Task: estimate the PBE result for TiSiO4 in I41md (-1.5% biaxial strain in the (100) plane).
Answer: computed band-gap energy 1.65 eV

Experiment gives MgZn2 (P63/mmc) a volume of 16.23 Å³/atom (diffraction).
Task: estimate the rev-vdW-DF2 result for C15 MgZn₂ in Fd-3m.
Answer: V/N 16.1 Å^3/atom

Measurements on ScAl3 (Pm-3m) find a shear modulus of 68 GPa and a Young's modulus of 166 GPa (L1_2, 298 K).
Task: estimate the r2SCAN result for L12 ScAl₃.
Answer: DOS near E_F (about ±0.2 eV) 0.290 states/eV per atom, ⟨v_F⟩ 8.247 10⁵ m/s, G_VRH 78.13 GPa, Hill Young's modulus E_H 183.7 GPa, stiffness matrix element C11 194.0 GPa and stiffness matrix element C12 44.42 GPa

Task: estimate the PBE+D3(BJ) result for monoclinic Bi₂Sb₄Se₂Te₇ in Cm ((100) in-plane biaxial strain of +1.5%).
Answer: a-axis length 21.92 Å, lattice constant b 4.319 Å, c 10.35 Å, crystallographic density D_x 6.814 g cm⁻³, average distance from each atom to its closest neighbor 2.973 Å and minimum first-shell coordination distance d_min of Sb 2.790 Å

Task: estimate the r2SCAN result for B2 ZrRu in Pm-3m.
Answer: DOS near E_F (about ±0.2 eV) 0.253 states/eV per atom and ⟨v_F⟩ 6.780 10⁵ m/s

Q: What does PBE give for tetragonal Sr₂GaPN₄ in P4mm (remark: doubtful: it includes the strain energy of another functional's geometry)?
A: The E_form is -0.67 eV atom⁻¹.

Q: What does PET-OMat-S (machine-learned potential) give for WReO6 in P4/mmm (at 12 GPa)?
A: The V/N is 13.4 Å^3/atom.

Q: What does rVV10 give for trigonal ordered Sn₀.₂₅Si₀.₂₅Ge₀.₅ in P3m1?
A: The V/N is 26.6 Å^3/atom.

In experiments on SbF3 (Ama2), the optical gap is 4.3 eV (UV-vis-NIR absorption edge).
Q: What does HSE06@PBE give for SbF3 in Fm-3m?
A: The computed band-gap energy is 5.26 eV.

Task: estimate the revTPSS result for orthorhombic CaGe₂ in Cmmm.
Answer: E_form -0.47 eV atom⁻¹

Task: estimate the PET-OMat-S+D3(BJ) (machine-learned potential) result for monoclinic Y₃Sc₄N₇ in C2/m.
Answer: min. optical phonon freq. at Γ (imag. as negative) 131.6 1/cm

Task: estimate the r2SCAN result for monoclinic ordered In₀.₂₅Ga₀.₂₅Al₀.₅As₀.₂₅Sb₀.₇₅ in Pm.
Answer: minimum first-shell coordination distance d_min of As 2.507 Å and maximum first-shell As–neighbour separation r_max 2.565 Å

Task: estimate the PBEsol result for orthorhombic Fe₂PtNi in Pmmm (uniaxial strain ∥ [010]: -1.2%).
Answer: maximum first-shell Pt–neighbour separation r_max 2.619 Å and average Poisson strain 0.411 %

Experiment gives K3Sb (cubic, Fm-3m) a band gap of 1.4 eV (p-type photocathode).
Task: estimate the PBE+D3 result for cubic K3Sb in Fm-3m (at 3 GPa).
Answer: computed smallest valence-to-conduction band gap at the same k-point 1.575 eV

Q: What does PBE+D3(BJ) give for monoclinic CuC₅N₃H₄S in P2₁ (external pressure of 4 GPa)?
A: The computed smallest valence-to-conduction band gap at the same k-point is 1.177 eV.

Q: What does PBEsol give for orthorhombic MnNbO₄ in Cmmm (remark: not the ground state)?
A: The incompressibility is 143 GPa.

Task: estimate the PBE result for rhombohedral PrFe₃Ni₇ in R-3c.
Answer: V/N 13.7 Å^3/atom

Task: estimate the mBJ result for rhombohedral ordered ScIn₀.₅Ga₀.₅O₃ in R3.
Answer: computed smallest valence-to-conduction band gap at the same k-point 5.225 eV

Q: What does PBE give for tetragonal CaVS₃ in P4mm (FM)?
A: The E_form is -1.09 eV atom⁻¹.

Task: estimate the MACE-MPA-0 (machine-learned potential) result for monoclinic Ga₂AlPAs₂ in C2 ((001) in-plane biaxial strain of +0.75%).
Answer: V/N 22.7 Å^3/atom

Q: What does PBE give for Sr2ZrPbO6 in Fm-3m?
A: The direction-averaged hole mass m_h (harmonic mean) is 1.321 m₀.

Q: What does PBEsol give for Ti5HfCN5 in P3m1?
A: The a-axis length is 3.030 Å, the c is 14.76 Å, the crystallographic density D_x is 7.072 g cm⁻³ and the average distance from each atom to its closest neighbor is 2.126 Å.

Q: What does SevenNet-l3i5 (machine-learned potential) give for PtAu2 in I4/mmm?
A: The V/N is 17.3 Å^3/atom.

Q: What does BLYP+D3 give for CdMg3Se2Te2 in Pm?
A: The conduction-band effective mass is 0.16 m₀.

Q: What does GFN1-xTB (tight binding) give for a two-dimensional structure of ZrPtS₂Se₂ (in-plane strain: +1.5%, biaxial) (remark: doubtful: this method may have relaxed the cell to another structure than the given one)?
A: The computed band-gap energy is 0.55 eV.

Q: What does r2SCAN give for cubic LaPbAlTiO₆ in F-43m?
A: The direction-averaged hole mass m_h (harmonic mean) is 0.931 m₀.

Q: What does PBE+D3 give for trigonal B₂NP in P3m1 (external pressure of 6 GPa)?
A: The DOS near E_F (about ±0.4 eV) is 0.226 states/eV per atom.

When WO3 (P21/c) is measured, the volume is 13.24 Å³/atom (diffraction).
Task: estimate the PBE result for orthorhombic WO₃ in Pbca.
Answer: V/N 14.3 Å^3/atom

Task: estimate the MACE-MPA-0+D3(BJ) (machine-learned potential) result for PbSiAs2 in R3m (+1.5% biaxial strain in the (0001) plane) (remark: without LO-TO splitting).
Answer: top zone-centre optical mode 375 1/cm

Q: What does EAM (force field) give for Co2PtNi in Cmmm?
A: The V/N is 11.8 Å^3/atom.

Q: What does PBEsol give for rhombohedral Sc₂Hf₃C₄P in R3m?
A: The V/N is 13.3 Å^3/atom.

Task: estimate the PBE result for orthorhombic SrCuOS in Pmmm.
Answer: crystallographic density D_x 4.476 g cm⁻³, average distance from each atom to its closest neighbor 2.351 Å, a-axis length 3.897 Å, lattice constant b 4.295 Å, c 4.415 Å and average Sr-site bond length (8 nearest neighbors) 2.922 Å